Calculated properties

Compound; Symmetry; System; measured; Method; Result
delafossite CuFeO₂; -; -; volume 11.41 Å³/atom (diffraction); hybrid DFT (HSE06); volume 11.4 Å³/atom
Ag₃Sb; Pmmn; +2.25% biaxial strain in the (010) plane, other dimensions held; unstrained Ag3Sb (phase not stated): band gap 0 eV (metallic, no gap); DFT (r2SCAN); calculated band gap E_g 0.00 eV